Calculated properties

* Ag (space group Fm-3m), +0.75% biaxial strain in the (110) plane: GGA-PBEsol cell volume per atom 16.8 A^3/atom; vs experimental value: unstrained Ag (Fm-3m): volume 16.87 Å³/atom (diffraction)
* Ag₂LiAsTeSe₃ (space group P1, No. 1): GGA-PBEsol ΔHf -0.21 eV per atom
* In₂Se₅S (space group P1, No. 1), +1% [001] uniaxial strain: LDA cell volume per atom 25.9 A^3/atom
* MnCoTe (space group F-43m), +3% uniaxial strain along [111], other dimensions held: GGA-PBEsol calculated VBM–CBM gap 0.00 eV